Computed values

| formula | space group | system | observed | method | remark | result |
|---|---|---|---|---|---|---|
| PdNa2C2 | P-3m1, #164 | - | - | HSE | - | mean atomic volume 18.2 A^3/atom |
| Na2MnTeO6 | R3 | - | - | r2SCAN+U | - | formation energy -1.76 eV/atom |
| AlHg2CuS4 | I-4, #82 | - | - | r2SCAN's bands fitted to HSE06's (with spin-orbit coupling) | - | bandgap of the input band structure (HSE06 with SOC) 1.37 eV |
| perovskite VErO3 | - | - | - | r2SCAN+U | - | formation energy -3.33 eV/atom |
| Sn2InCo3 | P6/mmm, #191 | (10-10)-oriented surface | - | r2SCAN+rVV10 | - | specific surface energy 1.64 J/m² |
| NOCl | P21/c, #14 | - | - | HSE | - | computed direct gap Eg^dir 2.81 eV |
| Ag3Mg4 | I4/mmm, #139 | - | - | r²SCAN | - | density 5.39 g/cm^3; decomposition energy (negative if stable) 2 meV atom⁻¹; E_coh per atom 2.40 eV/atom; electronic DOS g(EF) 0.27 per eV per atom |
| VZn2O4 | P4122, #91 | - | - | r2SCAN+rVV10 | - | mean atomic volume 10.5 A^3/atom |
| Al2CuAgTe4 | I-4, #82 | - | - | r²SCAN | - | computed Kane energy EP of the lowest direct interband transition 2.79 eV |
| rock-salt TiC | Fm-3m | - | - | r2SCAN+rVV10 | - | magnetic moment 0.00 μB/atom |
| monoclinic Ga2S3 | - | - | - | r²SCAN | - | G-modulus 27 GPa; E-modulus 65 GPa |
| rocksalt PrN | - | - | smallest direct gap = 1.03 eV (optical absorption edge) | r²SCAN | 4f levels left out | computed band gap 0.10 eV |
| InGeO2 | R-3m | - | - | r²SCAN | - | bulk modulus B 122 GPa |
| Ir3Ca2O8 | R-3m, #166 | - | - | r²SCAN | - | density 7.69 g/cm^3; decomposition energy (negative if stable) 56 meV atom⁻¹; E_coh per atom 5.34 eV/atom; electronic DOS g(EF) 0.23 per eV per atom |
| Co4Mg9La11 | Cmmm, #65 | (120)-oriented surface | - | r²SCAN | perhaps lowered by a distortion | specific surface energy 0.76 J/m² |
| MgIn2O4 | Imma | (110) surface | - | r2SCAN+rVV10 | - | specific surface energy 1.55 J/m² |